PET-OMAD-S+D3(BJ) (machine-learned potential) gives monoclinic Zn₂Si₂P₂SbAs (C2) a volume per atom of 20.6 Å^3/atom.
MACE-MPA-0 (machine-learned potential) gives β-AuTi₃ a volume per atom of 16.5 Å^3/atom. When it is measured, the volume is 16.54 Å³/atom (diffraction).
mBEEF predicts that cubic GaRh₇ (Fm3̄m) has a volume per atom of 13.5 Å^3/atom.
DFT-PBEsol gives monoclinic La₆As₂SbBi₃ (C2/m) (at 1.5 GPa) a volume per atom of 31.8 Å^3/atom.
r2SCAN+SOC predicts that Pb5S2Se3 (R3m) has a volume per atom of 36.7 Å^3/atom.
PET-OMAD-S (machine-learned potential) gives orthorhombic Al₄Pd₂YBa (Amm2) a volume per atom of 21.0 Å^3/atom.
DFT (LDA) gives cubic ZnCuYMg (F4̄3m) a volume per atom of 17.6 Å^3/atom.
GFN1-xTB (tight binding) gives cubic Ni₃CoSi₈ (Pm3̄m) (-0.75% uniaxial strain along [110]) a volume per atom of 14.5 Å^3/atom.
DFT-PBEsol gives rhombohedral SnAl₂CaO₆ (R3) a volume per atom of 10.3 Å^3/atom.
DFT-PBEsol gives tetragonal Zn₂NiCoZr₂Sc₂ (I4mm) (at 2 GPa) a volume per atom of 16.3 Å^3/atom.
DFT-r2SCAN gives monoclinic AlGa₃Sb₃As (Pm) a volume per atom of 27.4 Å^3/atom.
DFT-PBEsol gives LiNbO3-type ZnGeO₃ a volume per atom of 9.6 Å^3/atom.